DFT results

Calculations on Mg$_2$SiO$_4$ (Fd-3m, #227) with r2SCAN, quasi-harmonic to first order yield a mean linear thermal expansion coefficient at 300 K from r2SCAN of 6.6 ppm/°C, an average linear thermal expansion coefficient from 300 to 1000 K calculated with r2SCAN of 8.6 ppm/°C, a r2SCAN Grüneisen parameter γ at 300 K of 1.27 and a constant-volume thermal pressure coefficient at 300 K from the r2SCAN functional of 3.67 MPa/K. Measurements on it find a linear thermal expansion coefficient of 6.2 10⁻⁶/K (295 K, experimental ambient value) and a Grüneisen parameter of 1.2 (spinel, thermodynamic, from measured Cp).
With r2SCAN, quasi-harmonic to first order, we obtain for manganese cobalt arsenide (MnCoAs) (F-43m, #216) a mean linear thermal expansion coefficient at 300 K from r2SCAN of 12.5 ppm/°C, an average linear thermal expansion coefficient from 300 to 1000 K calculated with r2SCAN of 13.4 ppm/°C, a r2SCAN Grüneisen parameter γ at 300 K of 1.62 and a constant-volume thermal pressure coefficient at 300 K from the r2SCAN functional of 4.43 MPa/K.
Calculations on LiTi2N3 (Immm) with r2SCAN, quasi-harmonic to first order yield a mean linear thermal expansion coefficient at 300 K from r2SCAN of 13.4 ppm/°C, an average linear thermal expansion coefficient from 300 to 1000 K calculated with r2SCAN of 15.3 ppm/°C, a r2SCAN Grüneisen parameter γ at 300 K of 2.62 and a constant-volume thermal pressure coefficient at 300 K from the r2SCAN functional of 8.40 MPa/K.
Calculations on calcite-type GaBO$_3$ (R-3c, #167) with r2SCAN, quasi-harmonic to first order yield a mean linear thermal expansion coefficient at 300 K from r2SCAN of 6.0 ppm/°C, an average linear thermal expansion coefficient from 300 to 1000 K calculated with r2SCAN of 7.6 ppm/°C, a r2SCAN Grüneisen parameter γ at 300 K of 1.25 and a constant-volume thermal pressure coefficient at 300 K from the r2SCAN functional of 3.64 MPa/K.
With r2SCAN, quasi-harmonic to first order, we obtain for Al$_4$B$_6$O$_{15}$ (R3, #146) a mean linear thermal expansion coefficient at 300 K from r2SCAN of 4.1 ppm/°C, an average linear thermal expansion coefficient from 300 to 1000 K calculated with r2SCAN of 5.8 ppm/°C, a r2SCAN Grüneisen parameter γ at 300 K of 0.54 and a constant-volume thermal pressure coefficient at 300 K from the r2SCAN functional of 1.23 MPa/K.
With r2SCAN, quasi-harmonic to first order, we obtain for aluminum rhodium oxide (AlRhO$_3$) (R3m, #160) a mean linear thermal expansion coefficient at 300 K from r2SCAN of 4.7 ppm/°C, an average linear thermal expansion coefficient from 300 to 1000 K calculated with r2SCAN of 6.5 ppm/°C, a r2SCAN Grüneisen parameter γ at 300 K of 1.20 and a constant-volume thermal pressure coefficient at 300 K from the r2SCAN functional of 3.35 MPa/K.
With r2SCAN, quasi-harmonic to first order, we obtain for Sr$_2$SiO$_4$ (Pnma, #62) a mean linear thermal expansion coefficient at 300 K from r2SCAN of 7.3 ppm/°C, an average linear thermal expansion coefficient from 300 to 1000 K calculated with r2SCAN of 8.5 ppm/°C, a r2SCAN Grüneisen parameter γ at 300 K of 0.90, a constant-volume thermal pressure coefficient at 300 K from the r2SCAN functional of 1.72 MPa/K, a linear thermal expansion coefficient along the a axis at 300 K (r2SCAN) of 5.6 ppm/°C and a r2SCAN b-axis CTE at 300 K of 3.0 ppm/°C.
Calculations on CoTaO4 (P-421m) with r2SCAN, quasi-harmonic to first order yield a mean linear thermal expansion coefficient at 300 K from r2SCAN of 4.1 ppm/°C, an average linear thermal expansion coefficient from 300 to 1000 K calculated with r2SCAN of 5.6 ppm/°C, a r2SCAN Grüneisen parameter γ at 300 K of 1.04 and a constant-volume thermal pressure coefficient at 300 K from the r2SCAN functional of 3.00 MPa/K.
Calculations on La$_8$NiRh$_5$ intermetallic (I-4, #82) with r2SCAN, quasi-harmonic to first order yield a mean linear thermal expansion coefficient at 300 K from r2SCAN of 12.5 ppm/°C, an average linear thermal expansion coefficient from 300 to 1000 K calculated with r2SCAN of 12.7 ppm/°C, a r2SCAN Grüneisen parameter γ at 300 K of 1.38 and a constant-volume thermal pressure coefficient at 300 K from the r2SCAN functional of 2.21 MPa/K.
With r2SCAN, quasi-harmonic to first order, we obtain for strontium zirconium oxide (SrZrO$_3$) (Pnma, #62) a mean linear thermal expansion coefficient at 300 K from r2SCAN of 8.0 ppm/°C, an average linear thermal expansion coefficient from 300 to 1000 K calculated with r2SCAN of 9.1 ppm/°C, a r2SCAN Grüneisen parameter γ at 300 K of 1.55, a constant-volume thermal pressure coefficient at 300 K from the r2SCAN functional of 3.78 MPa/K, a linear thermal expansion coefficient along the a axis at 300 K (r2SCAN) of 1.2 ppm/°C and a r2SCAN b-axis CTE at 300 K of 11.1 ppm/°C. As measured, it has a linear thermal expansion coefficient of 8.77 10⁻⁶/K (295 K, compiled room-temperature measurements).
Calculations on DyMg$_3$ intermetallic (Fm-3m, #225) with r2SCAN, quasi-harmonic to first order yield a mean linear thermal expansion coefficient at 300 K from r2SCAN of 17.1 ppm/°C, an average linear thermal expansion coefficient from 300 to 1000 K calculated with r2SCAN of 17.9 ppm/°C, a r2SCAN Grüneisen parameter γ at 300 K of 1.33 and a constant-volume thermal pressure coefficient at 300 K from the r2SCAN functional of 2.15 MPa/K.
With r2SCAN, quasi-harmonic to first order, we obtain for rocksalt CaO (Fm-3m, #225) a mean linear thermal expansion coefficient at 300 K from r2SCAN of 11.6 ppm/°C, an average linear thermal expansion coefficient from 300 to 1000 K calculated with r2SCAN of 12.9 ppm/°C, a r2SCAN Grüneisen parameter γ at 300 K of 1.57 and a constant-volume thermal pressure coefficient at 300 K from the r2SCAN functional of 3.94 MPa/K. Measurements on CaO (Fm-3m) find a linear thermal expansion coefficient of 13 10⁻⁶/K (ceramic, 293 to 1273 K) and a Grüneisen parameter of 1.19.